DFT results

1. zinc-blende indium(III) arsenide (space group F4̄3m, No. 216): HSE formation energy -0.35 eV per atom [measured: formation enthalpy -58.6 kJ/mol, or -0.304 eV/atom (298 K)]
2. brownmillerite Sr₂Co₂O₅ (space group Ima2, No. 46): r2SCAN+D4 formation energy -2.13 eV per atom
3. CaF2-type cobalt disilicide: optB88-vdW formation energy -0.37 eV per atom [measured: formation enthalpy -24.6 kcal/mol (298 K)]
4. InGaO₃ II: r2SCAN+rVV10 formation energy -2.03 eV per atom
5. Cs1 O8 Te3 Y1 (space group R3̄, No. 148): MS2 formation energy -1.78 eV per atom
6. paratellurite (tellurium dioxide): r2SCAN+D4 formation energy -1.10 eV per atom [measured: formation enthalpy -77.1 kcal/mol (298 K)]
7. AuCu3-type YPt₃: r2SCAN+D3 formation energy -1.07 eV per atom [measured: formation enthalpy -347.6 kJ/mol, or -0.9007 eV/atom (direct synthesis calorimetry)]
8. tetragonal Mn2B (space group I4/mcm): GGA-PBE formation energy -0.40 eV per atom [measured: formation enthalpy -91.6 kJ/mol (tetragonal, 298 K)]
9. kieserite-type FeSO₄·H₂O: GGA-PBE formation energy -1.16 eV per atom [measured: formation enthalpy -1243 kJ/mol for FeH2SO5 (298.15 K, compiled experimental value)]
10. Br2 Hg3 Se2 (space group C2/m, No. 12): rev-vdW-DF2 formation energy -0.33 eV per atom
11. F6 Gd1 K3 (space group P2₁/c, No. 14): r2SCAN+rVV10 formation energy -3.55 eV per atom
12. K1 S4 Si1 Yb1 (space group P2₁, No. 4): r2SCAN+D3 formation energy -1.53 eV per atom
13. monoclinic cupric fluoride (space group P2₁/c, No. 14): revPBE formation energy -1.43 eV per atom [measured: formation enthalpy -531 kJ/mol (298 K)]
14. wolframite-type manganese molybdate: r2SCAN0 formation energy -2.17 eV per atom [measured: MnMoO4 (monoclinic, C2/m): formation enthalpy -1191.6 kJ/mol, or -2.0584 eV/atom (298 K)]
15. periclase (magnesia): LDA formation energy -3.05 eV per atom [measured: formation enthalpy -601.7 kJ/mol (298 K, coarse-crystalline)]
16. Ba1 La2 O5 Zn1 (space group I4/mcm, No. 140): BLYP formation energy -2.90 eV per atom